1. Nb2O5 [Pbam]: HSE06@PBE calculated band gap 4.38 eV; vs lab value: Nb2O5 (phase not stated): band gap 3.41 eV
2. trigonal As2 B1 In1 [P3m1]: LDA density of states within about 0.2 eV of the Fermi level 0.175 states/eV per atom, mean Fermi velocity 4.216 10⁵ m/s
3. rhombohedral B1 Ga1 P2 [R3m], [0001] axis strained uniaxially by -1%: PBEsol lattice constant a 3.516 Å, lattice constant c 17.41 Å, density 3.809 g/cm³, mean distance to the nearest neighbour 2.062 Å, shortest distance from B to its first shell of neighbours 1.947 Å, longest distance from B to its first shell of neighbours 2.113 Å
4. tetragonal Ba1 Nb1 O6 Sr1 Zr1 [P4mm], +2.4% (100) biaxial strain, out-of-plane dimension fixed: LDA density of states within about 0.2 eV of the Fermi level 0.241 states/eV per atom
5. hexagonal Ag1 C1 Zr2 [P6$_{3}$/mmc]: LDA density of states within about 0.2 eV of the Fermi level 0.847 states/eV per atom
6. CdMg5Sb4 [P-42m]: PBEsol density 4.124 g/cm³, mean distance to the nearest neighbour 2.857 Å, lattice constant a 6.598 Å, lattice constant c 6.669 Å, mean distance from the Mg site to its first shell of neighbours 2.992 Å
7. cubic Bi1 K1 O6 Sr1 Zr1 [F$\bar{4}$3m]: PBE lattice constant a 8.382 Å, density 5.898 g/cm³, mean distance to the nearest neighbour 2.262 Å
8. monoclinic ordered MnSe$_{0.5}$Te$_{0.5}$ [P2/m]: revTPSS (remark: doubtful: it includes the strain energy of another functional's geometry) energy of formation -0.24 eV/atom
9. trigonal Al1 Ga2 N3 [P3m1], P3m1 ordered phase, 33% dissimilar pairs: PET-OMat-S (machine-learned potential) energy of formation -0.83 eV/atom
10. TiTaC [Imma], +1.5% biaxial strain in the (001) plane: AM05 (remark: doubtful: the average over energy may be far from the value at the Fermi level itself, and can even change the other way) density of states within about 0.4 eV of the Fermi level 0.606 states/eV per atom
11. tetragonal Ba1 Mn1 Sb2 [I4/mmm], biaxially strained by +1% in the (001) plane: PBEsol net moment 0.00 μB/atom
12. Ge2ZrTiO8 [P2], -1.5% biaxial strain in the (001) plane: PBE (remark: doubtful) hole mass (harmonic mean over directions) 3.870 m_e
13. cubic Fe1 I6 Sr2 [Fm$\bar{3}$m]: LDA lattice constant a 10.44 Å, density 5.801 g/cm³, mean distance to the nearest neighbour 2.791 Å
14. Rh: PBE density 12.18 g/cm³, mean distance to the nearest neighbour 2.708 Å, lattice constant a 3.829 Å, mean distance from the Rh site to its 12 nearest neighbours 2.708 Å; vs lab value: density 12.44 g/cm³ (at STP), a = 3.804 Å (cF4)
15. trigonal C7 Ge1 Si7 Sn1 [P3m1], [0001] axis strained uniaxially by +1%: PBEsol lattice constant a 3.181 Å, lattice constant c 21.99 Å, density 4.068 g/cm³, mean distance to the nearest neighbour 1.938 Å, shortest distance from C to its first shell of neighbours 1.847 Å, longest distance from C to its first shell of neighbours 2.064 Å
16. Cd2AsI [R3m]: LDA energy of formation -0.28 eV/atom
17. ilmenite-type MgGeO$_{3}$ [R$\bar{3}$]: optB88-vdW energy relative to the C2/m structure -106.8 meV/atom
18. monoclinic Co1 O6 Rh1 Sr3 [C2/c]: PBE+U volume 13.8 Å³/atom
19. tetragonal Cu1 Ge2 O6 Sn3 [P4mm]: rev-vdW-DF2 lattice constant a 3.769 Å, lattice constant c 13.63 Å, density 5.669 g/cm³, mean distance to the nearest neighbour 2.118 Å
20. Sn3S2Se4 [R3]: LDA (remark: doubtful: it includes the strain energy of another functional's geometry) energy of formation -0.38 eV/atom
21. hexagonal Al1 Co3 Si1 Y1 [P6/mmm]: PBE volume 14.2 Å³/atom
22. Ga5AlN3Sb3 [Pm], +2% biaxial strain in the (010) plane: MACE-MPA-0 (machine-learned potential) volume 23.5 Å³/atom
23. Mg2Cd3Te5 [Imm2]: PBE (remark: doubtful: the cell isn't fully relaxed) calculated smallest direct gap 1.110 eV; vs lab value: Cd0.6Mg0.4Te (alloy, F-43m): band gap 2.35 eV (film, 5 K)
24. cubic Co1 Pd1 [Pm$\bar{3}$m]: EAM (force field) (remark: doubtful: the cell is unstable against strain in DFT) elastic constant C11 142.2 GPa, elastic constant C12 165.9 GPa, elastic constant C44 88.53 GPa
25. SrLa2HfO6 [P21/c], +1.2% shear strain between [001] and [010]: LDA hole mass (harmonic mean over directions) 2.262 m_e, energy relative to the unstrained cell 0.433 meV/atom, shear stress 0.812 GPa
26. hexagonal WN [P$\bar{6}$m2]: r²SCAN elastic Debye temperature 514.9 K
27. orthorhombic TiNiSi [Pnma]: PBE longest distance from Ni to its first shell of neighbours 2.900 Å
28. rhombohedral O6 Pb2 Sn1 Zr1 [R3m], pressure: 5 GPa: LDA volume 13.4 Å³/atom
29. tetragonal Al2 N1 P1 [P$\bar{4}$m2], +2.4% (110) biaxial strain, out-of-plane dimension fixed: PBE mean distance to the nearest neighbour 2.109 Å, shortest distance from N to its first shell of neighbours 2.035 Å, longest distance from N to its first shell of neighbours 2.035 Å
30. cubic Al2 Ni1 Ru1 [Fm$\bar{3}$m]: MS2 density of states within about 0.2 eV of the Fermi level 0.379 states/eV per atom, mean Fermi velocity 4.121 10⁵ m/s
31. In1 Te1, atomically thin sheet, +2% in-plane biaxial strain: PW91 energy relative to the unstrained cell 4.230 meV/atom, mean in-plane stress, positive in tension 0.986 N/m
32. monoclinic Nb1 S7 Se1 W3 [Pm], [010] axis strained uniaxially by +0.75%: PBE+D3(BJ) (remark: doubtful) density of states within about 0.4 eV of the Fermi level 0.232 states/eV per atom